DFT results

According to a photodiode's simulation (drift-diffusion from r2SCAN and HSE06, with an input set by hand), SrBiO3 (P21/c) (wavelength: 580, thickness: 600, diameter: 10, bias: 0.5, gap: HSE06, bands: semilocal, shift: -0.07) (remark: with an input set by hand) has a bandwidth (BW) as a photodiode of 10.61 GHz, a quantum efficiency at a wavelength of 580 nm of 100 %, a bandwidth-efficiency product (BEP) of 10.60 GHz and a saturation photocurrent density of 2261.8 A/cm². At the r²SCAN level, Y$_{3}$Se$_{4}$ (Cmmm, No. 65) shows a volume of 27 A^3/atom. At the HSE06 level, cinnabar mercuric telluride shows a calculated VBM–CBM gap of 1.0 eV. As measured, HgTe (zincblende, F-43m) has a band gap of 0.0 eV (298 K, zero-gap, direct). According to HSE06, ScInSe$_{3}$ (R3m, No. 160) has a calculated minimum direct energy gap of 1.68 eV, a calculated band gap including spin-orbit coupling of 1.53 eV, a density of 4.75 g/cc and an energy relative to competing phases of 22 meV per atom. According to r²SCAN, CuZnS$_{2}$ (I$\bar{4}$2d, No. 122) has an elastic shear modulus of 19 GPa and an E-modulus of 54 GPa. At the r²SCAN level, the PdCu$_{6}$Zn (331) surface (Fm$\bar{3}$m, No. 225) shows a γ$_{surf}$ of 1.7 J/m². At the r2SCAN+U level, titanium sesquioxide (Ibca, No. 73) shows a heat of formation of -3.1 eV/atom. Experiment gives Ti2O3 (R-3c) a formation enthalpy of -1521 kJ/mol (298 K, Kubaschewski thermochemical tables). According to r2SCAN+rVV10, Nb5SiSb2 (Pnma) has a volume of 19 A^3/atom. At the r²SCAN level, Sr$_{3}$Ni$_{6}$Sb$_{4}$As$_{2}$ (Immm, No. 71) shows a magnetic moment of 0.0 μB/atom. At the r2SCAN+U level, iron(II) tantalate (P4$_{2}$/mnm, No. 136) shows a lowest Γ-point optical vibrational wavenumber of 36 cm⁻¹. At the r2SCAN+rVV10 level, the hR3-calcium disilicide (0001) surface shows a γ$_{surf}$ of 1.3 J/m². At the r²SCAN level, the Zr$_{6}$RuOs$_{2}$ (100) surface (I4/mcm, No. 140) shows an E$_{vac}$ − E$_{F}$ of 3.7 eV. According to r2SCAN+rVV10, Bi$_{8}$Sb (P$\bar{3}$m1, No. 164) has a volume of 33 A^3/atom. At the HSE06 without dispersion (on r2SCAN+rVV10's structures) level, HfMo2O8 (P-31c) (scheme: MBD-FI, parts: layers) shows an exfoliation energy (HSE06, no vdW correction) of 3.9 meV Å⁻². According to HSE06, β-InSe (P63/mmc) has a calculated VBM–CBM gap of 1.2 eV. In experiments on it, the band gap is 1.34 eV (as the energy of the lowest free exciton, at 17 K, by optical absorption, on a single crystal). At the r²SCAN level, Mg$_{2}$BeSi$_{3}$P$_{6}$ (I$\bar{4}$2d, No. 122) shows a density of 2.32 g/cc, an energy relative to competing phases of 55 meV per atom and a cohesive energy per atom of 3.91 eV/atom.